{"formula": "CdZnO2 (cadmium zinc oxide)", "sg": "P-4m2", "xc": "PBE", "atomic volume [A^3/atom]": 14.5}
{"formula": "Sr2CaO3 (strontium calcium oxide)", "sg": "P-3m1", "case": "+1.2% biaxial strain parallel to (0001)", "xc": "WC+SOC", "theoretical minimum vertical band gap [eV]": 3.446}
{"formula": "Sn3Si4C3Ge4", "sg": "R3m", "case": "at 4 GPa", "xc": "LDA", "theoretical band-gap energy [eV]": 0.00}
{"formula": "ZrSi3O8", "sg": "Fmm2", "xc": "GLLB-SC", "remark": "doubtful", "directionally averaged hole effective mass (harmonic mean) [m_e]": 2.602}
{"formula": "rock-salt GaN", "sg": "Fm-3m", "case": "+1.6% uniaxial strain along [111], other dimensions held", "xc": "PBE", "average nearest-neighbour interatomic distance [Å]": 2.146, "shortest center-to-vertex distance in the N coordination polyhedron [Å]": 2.146, "d_max from N to its first coordination shell [Å]": 2.146}
{"formula": "NaTaS3", "sg": "Amm2", "xc": "PW91", "remark": "doubtful: it includes the strain energy of another functional's geometry", "formation energy [eV/atom]": -0.89}
{"formula": "Al2NP", "sg": "P3m1", "case": "+2% biaxial strain parallel to (0001)", "xc": "PBEsol+D3(BJ)", "lowest q = 0 optical phonon frequency ν_opt (minus sign if imaginary) [1/cm]": 140.9}
{"formula": "FeSr2O3Cl", "sg": "P4/nmm", "case": "spin polarization neglected", "xc": "r2SCAN", "remark": "doubtful: it includes the strain energy of another functional's geometry", "energy relative to the ferromagnetically initialized state [meV per Fe atom]": 1676}
{"formula": "Sn2Ge2SeS2Te", "sg": "Pm", "case": "+1.6% uniaxial deformation along [001], cell otherwise fixed", "xc": "rev-vdW-DF2", "average nearest-neighbour interatomic distance [Å]": 2.596, "shortest center-to-vertex distance in the Te coordination polyhedron [Å]": 2.882, "d_max from Te to its first coordination shell [Å]": 2.926}
{"formula": "AgSnAs (silver tin arsenide)", "sg": "P42/mmc", "xc": "r2SCAN", "electronic DOS in a window of about ±0.2 eV centered on the Fermi energy [states/eV per atom]": 0.293}
{"formula": "Ti8C5 (titanium carbide)", "sg": "R-3m", "xc": "SevenNet-l3i5 (machine-learned potential)", "atomic volume [A^3/atom]": 12.5}
{"formula": "Pb2SnSe2Te", "sg": "P3m1", "case": "at 1.5 GPa", "xc": "r2SCAN", "theoretical band-gap energy [eV]": 0.39}
{"formula": "Pd-Au-Sn compound PdAuSn8", "sg": "C222", "xc": "PBE", "remark": "without LO-TO splitting", "highest Γ-point phonon frequency [1/cm]": 147}
{"formula": "Tm-Co-Bi compound Tm5Co2Bi", "sg": "I4/mcm", "xc": "PBE", "atomic volume [A^3/atom]": 24.2}
{"formula": "CsKCl2 (cesium potassium chloride)", "sg": "R-3m", "case": "+1% biaxial strain parallel to (0001)", "xc": "SevenNet-0+D3(BJ) (machine-learned potential)", "atomic volume [A^3/atom]": 36.7}
{"formula": "ScZnGaO4", "sg": "R3m", "case": "on the lattice of ScZnInO4", "xc": "PBEsol", "average nearest-neighbour interatomic distance [Å]": 2.042, "average distance from the Ga site to its 6 nearest neighbors [Å]": 2.167}
{"formula": "BAlAsN", "sg": "P3m1", "xc": "PBEsol", "bulk elastic modulus [GPa]": 153}
{"formula": "CaCdI4 (calcium cadmium iodide)", "sg": "C2/m", "xc": "PBE+D3(BJ)", "mass per unit volume [g cm⁻³]": 4.872, "average nearest-neighbour interatomic distance [Å]": 3.034, "a [Å]": 14.05, "lattice constant b [Å]": 4.329, "lattice constant c [Å]": 7.516, "cell angle beta (conventional cell) [degrees]": 100.2}
{"formula": "SnBaP2O8", "sg": "P-3m1", "xc": "PBE", "remark": "doubtful", "directionally averaged hole effective mass (harmonic mean) [m_e]": 1.587}
{"formula": "Zn2NBr", "sg": "Pnma", "xc": "MACE-MPA-0+D3(BJ) (machine-learned potential)", "atomic volume [A^3/atom]": 18.1}
{"formula": "ThTi2O6 (thorium titanate)", "sg": "C2/c", "case": "uniaxial strain ∥ [010]: +1%", "xc": "BLYP", "remark": "doubtful", "directionally averaged hole effective mass (harmonic mean) [m_e]": 2.415}
{"formula": "Sr2ZrHfO6 (strontium zirconium hafnium oxide)", "sg": "Amm2", "case": "at 6 GPa", "xc": "GW (G₀W₀@PBE)", "theoretical minimum vertical band gap [eV]": 5.477}
{"formula": "Pd-Cu compound PdCu7", "sg": "Pmm2", "xc": "PET-OMAD-S (machine-learned potential)", "remark": "without LO-TO splitting", "highest Γ-point phonon frequency [1/cm]": 263}
{"formula": "CsH2AsO4 (cesium dihydrogen arsenate)", "sg": "P21/m", "case": "uniaxial strain ∥ [100]: +0.5%", "xc": "MACE-MPA-0 (machine-learned potential)", "atomic volume [A^3/atom]": 16.7, "lab value": "unstrained CsH2AsO4 (Fdd2): volume = 15.72 Å³/atom (diffraction)"}